| Crystal | Space group | Case | Theory | Remark | Result | measured |
|---|---|---|---|---|---|---|
| Ga3AuSc2 | P3m1 | - | PET-OMat-S (machine-learned potential) | - | volume 18.7 Å³ per atom | - |
| Au4Ru4MoTa3 | Imm2 | - | r2SCAN | - | formation energy -0.09 eV per atom | - |
| ZnNiPdLa | R3m | - | WC | - | calculated band gap 0.00 eV | - |
| Na2TeO4 | I-42m | - | PBEsol | - | bulk modulus 23 GPa | - |
| Ti2CoGa3 | P4/mmm | - | HSE06 | - | volume 14.5 Å³ per atom | - |
| PbTe | P63/mmc | +2.4% biaxial strain in the (11-20) plane | rev-vdW-DF2 | - | volume 37.4 Å³ per atom | unstrained PbTe (Fm-3m): volume = 33.36 Å³/atom (120 K, diffraction) |
| In2Sc3Y2N7 | R3m | -4.5% biaxial strain in the (0001) plane, other dimensions held | r2SCAN+D3(BJ) | - | energy relative to the unstrained cell 86.52 meV/atom; mean in-plane stress, positive in tension -27.14 GPa | - |
| Ni2In-type CaH2 | - | started as P63/mmc | r2SCAN | - | density 2.090 g/cm³; mean distance to the nearest neighbour 2.322 Å; lattice constant a 3.806 Å; lattice constant c 5.333 Å; shortest distance from Ca to another atom 2.197 Å | CaH2 (orthorhombic, Pnma): density = 1.902 g/cm³ |
| SnPtMgLi | F-43m | - | PBEsol | - | formation energy -0.69 eV per atom | - |
| AuV | P4/nmm | - | r2SCAN | - | volume 15.5 Å³ per atom | - |
| CaN6 | Fddd | - | HSE12s | - | calculated smallest direct gap 4.870 eV | - |
| MgCaNa2As2 | P-4m2 | - | r2SCAN | without LO-TO splitting | highest zone-center phonon frequency 277 cm⁻¹ | - |